{"compound": "Mg2Cd3Te5", "space_group": "I-4m2", "system": "(100) facet, 9.2 Å film", "method": "r2SCAN", "calculated energy band gap [eV]": 2.25, "measured": "Cd0.6Mg0.4Te (alloy, F-43m): band gap 2.35 eV (film, 5 K)"}
{"compound": "FeIr2Rh", "space_group": "I-4m2", "system": "(100) facet, 3.8 Å film", "method": "PBEsol", "calculated energy band gap [eV]": 0.00}